Calculated properties

r²SCAN gives lead tin telluride (PbSnTe2) in R-3m a ΔEf of -0.38 eV atom⁻¹.
r²SCAN gives intermetallic YZr3Ir2 in Pmc21 a ΔEf of -0.78 eV atom⁻¹.
r2SCAN+U gives La3Cu28NbO48 in P1 a ΔEf of -0.95 eV atom⁻¹.
r²SCAN predicts that Sc2RhGa8 in P4/mmm has a ΔEf of -0.56 eV atom⁻¹.
r²SCAN gives intermetallic Sc5Pd3 in P4/mmm a ΔEf of -0.67 eV atom⁻¹.
r²SCAN gives MgIn2O4 in Imma a ΔEf of -2.15 eV atom⁻¹.
r²SCAN gives calcium praseodymium niobium oxide (CaPr7Nb8O32) in C2 a ΔEf of -3.31 eV atom⁻¹.
r2SCAN+rVV10 gives CsW2O6 in Fd-3m (no spin) a ΔEf of -2.37 eV atom⁻¹.
r²SCAN gives nickel gallium germanide (Ni4GaGe3) in Cm a ΔEf of -0.27 eV atom⁻¹.
r2SCAN+rVV10 predicts that ZnK2Cl2F2 in I4/mmm has a ΔEf of -2.46 eV atom⁻¹.
r²SCAN predicts that titanium cobalt boride (TiCoB3) in Cmcm has a ΔEf of -0.75 eV atom⁻¹.
r2SCAN+rVV10 predicts that indium zirconium telluride (InZr2Te4) in P-3m1 has a ΔEf of -0.87 eV atom⁻¹.
r2SCAN+rVV10 predicts that magnesium mercury zinc selenide (Mg2HgZn2Se5) in Cm has a ΔEf of -0.94 eV atom⁻¹.
r2SCAN+U predicts that magnesium iron oxide (Mg3FeO4) in Pm-3m has a ΔEf of -2.63 eV atom⁻¹.
r²SCAN predicts that zirconium nickel antimonide (ZrNi15Sb4) in P2/c has a ΔEf of -0.14 eV atom⁻¹.
r²SCAN gives cesium silver telluride (CsAgTe2) in C2/m a ΔEf of -0.62 eV atom⁻¹.
r²SCAN gives intermetallic Co2TiSn in P4/mmm a ΔEf of -0.21 eV atom⁻¹. As measured, Co2TiSn (Fm-3m) has a formation enthalpy of -154 kJ/mol (powder, 298 K, high-temperature direct synthesis calorimetry).
PBEsol gives L12 NbZn3 in Pm-3m a ΔEf of -0.18 eV atom⁻¹.
r²SCAN gives holmium nickel silicide (Ho3NiSi2) in Pnma a ΔEf of -0.82 eV atom⁻¹.
r²SCAN predicts that intermetallic MnPd4 in I4/m has a ΔEf of -0.29 eV atom⁻¹.
r²SCAN predicts that strontium uranium oxide (Sr6UO8) in Fm-3m has a ΔEf of -3.08 eV atom⁻¹.
r²SCAN gives Nb5Ge3B in P63/mcm a ΔEf of -0.64 eV atom⁻¹.
r²SCAN gives Pd2AgAl in I4/mmm a ΔEf of -0.52 eV atom⁻¹.
r²SCAN predicts that Sr16Al24O48Se3Cl in F-43m has a ΔEf of -3.23 eV atom⁻¹.